Computed values

crystal & space group & case & method & remark & result & measured \\
\hline
Ba2HfRuO6 & P4/mmm & +1.6% biaxial strain in the (001) plane, other dimensions held & LAK & not the ground state & net magnetic moment 0.22 μB per atom & - \\
Ge3Si5 & Cmm2 & -1.6% uniaxial strain along [010] & MACE-MPA-0 (machine-learned potential) & - & energy relative to the unstrained cell 2.079 meV/atom; uniaxial stress, positive in tension -1.946 GPa & - \\
hexagonal aluminium phosphide (AlP) & P$\bar{6}$m2, no. 187 & - & HSEsol & - & calculated band gap 0.00 eV & AlP (F-43m): band gap = 2.45 eV (300 K, indirect) \\
trigonal ordered Cd$_{2}$PbSe$_{0.5}$S$_{2.5}$ & P3m1, no. 156 & - & HSE06@PBE & - & calculated smallest direct gap 1.968 eV & - \\
Nd2MnO4 & I4/mmm & - & SevenNet-0 (machine-learned potential) & doubtful: it relaxed to a cell whose proportions differ from the given one's by over 8% & volume 14.5 Å³ per atom & - \\
orthorhombic MgGePb$_{2}$N$_{4}$ & Fmm2, no. 42 & - & optB88-vdW & - & volume 16.6 Å³ per atom & - \\
Sr3Fe2O5Cl2 & I4/mmm & - & PBE+D3(BJ) & - & density 4.787 g/cm³; mean distance to the nearest neighbour 2.283 Å; lattice constant a 3.912 Å; lattice constant c 23.83 Å; mean distance from the Cl site to its 18 nearest neighbours 3.419 Å & a = 3.947, c = 23.799 Å (powder XRD) \\
C2Si3 & Cm & -1.2% uniaxial strain along [100] & Tersoff (force field) & - & volume 11.9 Å³ per atom & - \\
C49 titanium disilicide & Cmcm, no. 63 & ε_[010] = -1%, uniaxial & DFT-PBE & - & longest distance from Ti to its first shell of neighbours 2.816 Å; mean transverse strain 0.167 % & - \\
orthorhombic ordered Sn$_{0.5}$Si$_{0.5}$O$_{2}$ & Pmn2$_{1}$, no. 31 & - & rigid-ion Morse (force field) & - & volume 10.1 Å³ per atom & - \\
hexagonal tungsten triselenide (WSe$_{3}$) & P6/mmm, no. 191 & - & DFT-PBE & - & elastic constant C33 151.0 GPa; elastic constant C44 13.80 GPa & - \\
monoclinic ZrGeSi$_{2}$O$_{8}$ & P2/m, no. 10 & - & MACE-MPA-0+D3(BJ) (machine-learned potential) & - & volume 9.5 Å³ per atom & - \\
rhombohedral yttrium orthoaluminate (YAlO$_{3}$) & R$\bar{3}$c, no. 167 & - & DFT-PBEsol & without LO-TO splitting & highest zone-center phonon frequency 761 cm⁻¹ & - \\
tetragonal ordered NiZnSb$_{0.5}$As$_{0.5}$ & P4mm, no. 99 & ε_[001] = -0.5%, uniaxial & PET-OMat-S (machine-learned potential) & - & lowest optical phonon at the zone centre (negative if imaginary) 83.56 cm⁻¹ & - \\
cubic NiFe$_{7}$ & Im$\bar{3}$m, no. 229 & ε_[110] = -1.5%, uniaxial & DFT-PBE & - & density 8.127 g/cm³; mean distance to the nearest neighbour 2.450 Å; shortest distance from Fe to its first shell of neighbours 2.450 Å; longest distance from Fe to its first shell of neighbours 2.474 Å; mean transverse strain 0.450 % & - \\
Bi$_{2}$SeTe$_{2}$ & - & 2D sheet, in-plane uniaxial ε = +2%, ⊥ shortest lattice translation, other dimensions kept constant & DFT-PBEsol & doubtful & ionization potential 5.98 eV & - \\